{"compound": "Y2TaCo2 intermetallic", "space_group": "Immm", "system": "+1.5% (001) biaxial strain", "method": "r2SCAN", "cell volume per atom [A^3/atom]": 19.5}
{"compound": "NaMg5 intermetallic", "space_group": "P6/mmm", "method": "SevenNet-l3i5 (machine-learned potential)", "cell volume per atom [A^3/atom]": 27.3}
{"compound": "In3Ga2P2As3", "space_group": "Imm2", "system": "-1.2% (010) biaxial strain", "method": "HSE06", "cell volume per atom [A^3/atom]": 24.7}
{"compound": "Ni4CuAgIn6 intermetallic", "space_group": "P2/m", "method": "BEEF-vdW", "cell volume per atom [A^3/atom]": 19.3}
{"compound": "magnesium manganese oxide Mg3MnO4", "space_group": "Pmmm", "method": "r2SCAN", "cell volume per atom [A^3/atom]": 9.7}
{"compound": "MgZnLa2In2 intermetallic", "space_group": "Cmcm", "method": "r2SCAN", "cell volume per atom [A^3/atom]": 27.8}
{"compound": "Zr3Ga2 intermetallic", "space_group": "P4/mbm", "method": "PBEsol", "cell volume per atom [A^3/atom]": 19.4, "experiment": "volume 19.94 Å³/atom (diffraction)"}
{"compound": "V2TiSi2C5", "space_group": "P3m1", "system": "+0.5% biaxial strain in the (0001) plane", "method": "mBEEF", "cell volume per atom [A^3/atom]": 11.4}
{"compound": "CsHgNO3Cl2", "space_group": "P63/mmc", "method": "SevenNet-l3i5 (machine-learned potential)", "cell volume per atom [A^3/atom]": 23.3}
{"compound": "hafnium titanium vanadium oxide Hf2TiVO8", "space_group": "Pmm2", "system": "uniaxial strain ε = -0.8% along [010]", "method": "r2SCAN", "cell volume per atom [A^3/atom]": 12.5}
{"compound": "ytterbium yttrium oxide YbYO4", "space_group": "Cm", "method": "PBEsol", "cell volume per atom [A^3/atom]": 12.2}
{"compound": "zirconium nickel antimonide ZrNi2Sb", "space_group": "Fm-3m", "method": "PBEsol", "cell volume per atom [A^3/atom]": 15.2}
{"compound": "Rb2NaMnH6", "space_group": "P-3m1", "method": "HSEsol", "cell volume per atom [A^3/atom]": 17.1}
{"compound": "indium gallium aluminum phosphide InGaAl5P7", "space_group": "R3m", "system": "+1% (0001) biaxial strain", "method": "HSE06", "cell volume per atom [A^3/atom]": 21.5}
{"compound": "Si5GeC4", "space_group": "Imm2", "system": "uniaxial strain ε = -2% along [100]", "method": "PET-MAD-S 1.6 (machine-learned potential)", "cell volume per atom [A^3/atom]": 11.7}
{"compound": "B7As3Sb4", "space_group": "R3", "system": "-1.2% (0001) biaxial strain", "method": "PET-OMat-S (machine-learned potential)", "cell volume per atom [A^3/atom]": 16.1}
{"compound": "MoRu5", "space_group": "Cmmm", "system": "-2% biaxial strain in the (001) plane", "method": "PBEsol", "cell volume per atom [A^3/atom]": 13.4}
{"compound": "tungsten thiotetrabromide", "space_group": "P-1", "system": "at p = 2 GPa", "method": "rev-vdW-DF2", "cell volume per atom [A^3/atom]": 25.9, "experiment": "WSBr4 (P21/c) at ambient pressure: volume 29.21 Å³/atom (diffraction)"}
{"compound": "In2Al4P3Bi3", "space_group": "P3m1", "method": "r2SCAN", "cell volume per atom [A^3/atom]": 27.7}
{"compound": "GdAgOSe", "space_group": "P4/nmm", "system": "+3% biaxial strain in the (001) plane", "method": "PET-OMat-S+D3(BJ) (machine-learned potential)", "cell volume per atom [A^3/atom]": 18.5}
{"compound": "magnesium tin selenide Mg2SnSe4", "space_group": "I-42m", "method": "SG4", "cell volume per atom [A^3/atom]": 28.1}
{"compound": "W6PtAl intermetallic", "space_group": "P4/mmm", "method": "r2SCAN", "cell volume per atom [A^3/atom]": 15.6}
{"compound": "CaYCo2Al intermetallic", "space_group": "Imm2", "method": "vdW-DF-cx", "cell volume per atom [A^3/atom]": 18.2}
{"compound": "Ag3RhCo6 intermetallic", "space_group": "P3m1", "method": "MACE-MPA-0 (machine-learned potential)", "cell volume per atom [A^3/atom]": 13.6}